GaVC2 in P1, substitutional Sn impurity at the Ga site (site 5 of 5), 1 out of 10
functional: GGA-PBEsol
a-axis lattice constant: 3.289 Å
unit-cell parameter b: 5.602 Å
c-axis length: 13.13 Å
mean dopant–neighbour distance over the 4 closest atoms: 2.141 Å
atomic volume change ΔΩ/Ω_0: 1.275 %

BaSr2O3 in P-3m1
functional: GGA-PBEsol
a-axis lattice constant: 3.715 Å
c-axis length: 9.144 Å
density: 5.478 g cm⁻³
average nearest-neighbor distance: 2.612 Å
closest atom–atom distance: 2.593 Å

SnWS2Te2 in P3m1
functional: rVV10
a-axis lattice constant: 3.473 Å
c-axis length: 14.98 Å
density: 6.596 g cm⁻³
average nearest-neighbor distance: 2.720 Å
avg. distance from Te to its 3 NNs: 3.128 Å

ZnSiN2 in R3m, C substituting for N (next to 1 Si), 1 in 14
functional: GGA-PBE
a-axis lattice constant: 3.082 Å
c-axis length: 15.80 Å
⟨d_NN⟩ at the dopant site: 1.738 Å
atomic volume change ΔΩ/Ω_0: 0.460 %

Mg3ZnO4 in Cmmm
functional: r²SCAN
a-axis lattice constant: 5.959 Å
unit-cell parameter b: 8.430 Å
c-axis length: 2.985 Å

cobalt disulfide in Pa-3
functional: GGA-PBEsol
a-axis lattice constant: 5.398 Å
lab value: a = 5.536 Å (cubic)

Ga4Al2As5N in Pm, Sn substituting for Ga (site 2 of 4), 1 in 8
functional: r²SCAN
a-axis lattice constant: 6.738 Å
unit-cell parameter b: 3.903 Å
c-axis length: 9.509 Å
mean dopant–neighbour distance over the 4 closest atoms: 2.564 Å
atomic volume change ΔΩ/Ω_0: 2.623 %

MgZn2Te3 in P3m1, As substituting for Te (next to 4 Zn), 1 in 12
functional: GGA-PBEsol
a-axis lattice constant: 4.317 Å
c-axis length: 10.80 Å
mean dopant–neighbour distance over the 4 closest atoms: 2.425 Å
atomic volume change ΔΩ/Ω_0: -2.133 %

ordered Si0.5Ge0.5 in P6_3mc
functional: r²SCAN
a-axis lattice constant: 3.915 Å
c-axis length: 12.86 Å

AlBN2 in Pmc2_1
functional: GGA-PBEsol
a-axis lattice constant: 2.818 Å
unit-cell parameter b: 5.023 Å
c-axis length: 4.559 Å
density: 3.386 g cm⁻³
average nearest-neighbor distance: 1.657 Å
avg. distance from N to its 2 NNs: 1.619 Å

hexagonal close-packed zinc, substitutional Ga impurity, 1 out of 36
functional: r²SCAN
a-axis lattice constant: 2.585 Å
c-axis length: 5.122 Å
mean dopant–neighbour distance over the 12 closest atoms: 2.817 Å

B2NP in Cm
functional: r2SCAN+D3(BJ)
a-axis lattice constant: 5.739 Å
unit-cell parameter b: 2.758 Å
c-axis length: 4.951 Å
density: 2.882 g cm⁻³
average nearest-neighbor distance: 1.612 Å
avg. distance from P to its 4 NNs: 1.917 Å

ScGe2SbTe5 in P3m1, substitutional As impurity at the Te site (next to 3 Sc), 1 out of 20
functional: rVV10
a-axis lattice constant: 4.270 Å
c-axis length: 17.12 Å
mean dopant–neighbour distance over the 3 closest atoms: 2.689 Å
atomic volume change ΔΩ/Ω_0: -1.562 %

GeSi7 in P21/m
functional: r²SCAN
a-axis lattice constant: 6.699 Å
unit-cell parameter b: 3.867 Å
c-axis length: 12.81 Å

NbW3S8 in Cm
functional: r2SCAN+D3(BJ)
a-axis lattice constant: 11.15 Å
unit-cell parameter b: 6.440 Å
c-axis length: 6.317 Å
density: 6.896 g cm⁻³
average nearest-neighbor distance: 2.410 Å
conventional-cell β: 107.0 °

Nb4Zn3Al6Si3 in Pmm2
functional: GGA-PBEsol
a-axis lattice constant: 3.705 Å
unit-cell parameter b: 7.462 Å
c-axis length: 8.687 Å
density: 5.628 g cm⁻³
average nearest-neighbor distance: 2.623 Å
avg. distance from Zn to its 12 NNs: 2.770 Å

TiW in Cmmm, substitutional Mn impurity at the Ti site, 1 out of 16
functional: GGA-PBEsol
a-axis lattice constant: 3.138 Å
unit-cell parameter b: 4.472 Å
c-axis length: 4.412 Å
mean dopant–neighbour distance over the 8 closest atoms: 2.636 Å
atomic volume change ΔΩ/Ω_0: -1.004 %

Ba2ZrSnO6 in P4/mmm
functional: GGA-PBEsol
a-axis lattice constant: 4.163 Å
c-axis length: 8.256 Å
density: 6.737 g cm⁻³
average nearest-neighbor distance: 2.237 Å
avg. distance from Ba to its 12 NNs: 2.936 Å

Co2Ni3CuAl6 in Pmm2
functional: GGA-PBEsol
a-axis lattice constant: 2.846 Å
unit-cell parameter b: 4.059 Å
c-axis length: 12.20 Å
density: 6.118 g cm⁻³
average nearest-neighbor distance: 2.457 Å
avg. distance from Ni to its 8 NNs: 2.483 Å

ramsdellite MnO2 in Pnma
functional: GGA-PBEsol
remark: not the ground state
a-axis lattice constant: 8.953 Å
unit-cell parameter b: 2.840 Å
c-axis length: 4.643 Å
density: 4.890 g cm⁻³
average nearest-neighbor distance: 1.881 Å
avg. distance from O to its 3 NNs: 1.890 Å
lab value: a = 9.323, b = 2.848, c = 4.453 Å (diffraction, on the paper's own axes), density = 4.87 g/cm³ (ramsdellite, X-ray density)

Cu2AlGaS4 in P-3m1
functional: GGA-PBE
a-axis lattice constant: 3.613 Å
c-axis length: 13.81 Å

InSbTe3, free-standing 2D crystal
functional: GGA-PBE
a-axis lattice constant: 4.337 Å
unit-cell parameter b: 7.330 Å
average nearest-neighbor distance: 2.974 Å
height difference Δz between the highest and lowest atoms: 7.291 Å
avg. distance from Te to its 3 NNs: 3.018 Å

Mg3S2Se in P3m1
functional: GGA-PBEsol
a-axis lattice constant: 4.059 Å
c-axis length: 9.959 Å

CdHgS2 in R3m, Se substituting for S (next to 3 Cd and 1 Hg), 1 in 14
functional: r²SCAN
a-axis lattice constant: 4.195 Å
c-axis length: 20.50 Å
mean dopant–neighbour distance over the 4 closest atoms: 2.648 Å
atomic volume change ΔΩ/Ω_0: 0.915 %